Computed values

Formula, Symmetry, Case, Theory, Remark, Result, experiment
PtNi2Al4, No. 166, -, SevenNet-l3i5 (machine-learned potential), -, lowest optical phonon at the zone centre (negative if imaginary) 82.52 cm⁻¹, -
Rh2Pt4In7Sn, Pm, -, HSE12, -, computed band gap 0.00 eV, -
alpha-bismuth telluride, -, +1.6% uniaxial deformation along [0001], HISS, -, electron effective mass 0.13 electron masses, "unstrained Bi2Te3 (tetradymite, R-3m): electron mass 0.58 m_e (density-of-states)"
C18H8N4O2, C2/m, at 4 GPa, HSE06+D3, -, volume 8.5 Å³ per atom, "C18H8N4O2 (C2/m) at ambient pressure: volume 10.04 Å³/atom (296 K, diffraction)"
TeSe, No. 1, -, r2SCAN-L, doubtful: it relaxed to a cell whose proportions differ from the given one's by over 8%, formation energy -0.01 eV per atom, -
Ca2MnN3, No. 2, -, DFT (PBEsol), -, volume 13.0 Å³ per atom, -
CdBH5, No. 15, in the ZnBH5 lattice, HSE06 hybrid DFT, -, electron effective mass 0.60 electron masses, -
Co7Ni2Cu, No. 156, -3.6% uniaxial deformation along [0001], r2SCAN meta-GGA, -, mean transverse strain 0.885 %, -
Li2CuSbS4, No. 7, "ε_biax = +2% in the (001) plane, all other strains zero", HSE06 hybrid DFT, -, onset of strong absorption (10 per μm) 2.410 eV; reflectance at 589 nm 23.07 %; refractive index at 589 nm 2.848; extinction coefficient at 589 nm 0.027; refractive index at 193 nm 2.608; extinction coefficient at 193 nm 0.660, -
LaRhPdSbAs, No. 129, -4.5% isotropic strain within the (001) plane, DFT (PBEsol), -, volume 19.5 Å³ per atom, -
Sr2NiReO6, No. 225, -, DFT (PBEsol), -, volume 12.0 Å³ per atom, Sr2NiReO6 (I4/m): volume 12.17 Å³/atom (diffraction)
ZrAl6, No. 225, -, PET-MAD-S 1.6 (machine-learned potential), -, shear modulus (Hill average) 51.70 GPa; Young's modulus (Hill average) 127.6 GPa; elastic constant C11 134.7 GPa; elastic constant C12 52.72 GPa; elastic constant C44 60.40 GPa; Poisson's ratio (Hill average) 0.234, -
Sr6SnSiNF, No. 216, -, DFT (PBEsol), -, volume 26.6 Å³ per atom, -
Ca4ZnCu5Sn2, No. 38, -, PET-OMAD-S (machine-learned potential), -, lowest optical phonon at the zone centre (negative if imaginary) 74.77 cm⁻¹, -
AgMg5, I4/mcm, -, HSE06 hybrid DFT, -, volume 22.8 Å³ per atom, -
La4O3, No. 139, "ε_biax = +1% in the (001) plane, all other strains zero", AM05, -, density of states within about 0.2 eV of the Fermi level 0.706 states/eV per atom, -
AlIn2N2P, Imm2, -, SevenNet-l3i5 (machine-learned potential), -, lowest optical phonon at the zone centre (negative if imaginary) 90.29 cm⁻¹, -
BiCrI6, No. 5, -, DFT-LDA, doubtful: it includes the strain energy of another functional's geometry, formation energy -0.96 eV per atom, -
C5H5FIN, P21/m, -, mBJ, -, computed band gap 2.79 eV, -
Fe6PtPd, Fm-3m, +0.5% uniaxial strain along [001], DFT (PBEsol), -, density of states within about 0.2 eV of the Fermi level 1.100 states/eV per atom; spin polarisation near the Fermi level -58.06 %; largest spin moment on one atom 2.625 μB; magnetocrystalline anisotropy (positive for an easy axis) -0.009 meV/atom; magnetocrystalline anisotropy per volume (positive for an easy axis) -0.116 MJ/m³; orbital moment of the most magnetic element 0.072 μB, -
Cd2Hg2ZnSe5, No. 119, -1% uniaxial deformation along [001], N12, -, "energy relative to the unstrained cell 0.301 meV/atom; uniaxial stress, positive in tension -0.284 GPa", -
CsCl-type CoFe, -, "uniaxially strained by +1.6% along [001], zero transverse strain", HSE06 hybrid DFT, -, computed band gap 0.00 eV, "unstrained CoFe (phase not stated): band gap 0 eV (metallic, no gap)"
tellurium (Te), No. 152, +2.4% uniaxial deformation along [0001], DFT (PBEsol), doubtful: it relaxed to a cell whose proportions differ from the given one's by over 8%, volume 31.8 Å³ per atom, unstrained Te (P3221): volume 33.77 Å³/atom (diffraction)
Sc3In2N5, No. 71, -, SevenNet-0 (machine-learned potential), without LO-TO splitting, highest zone-center phonon 534 cm⁻¹, -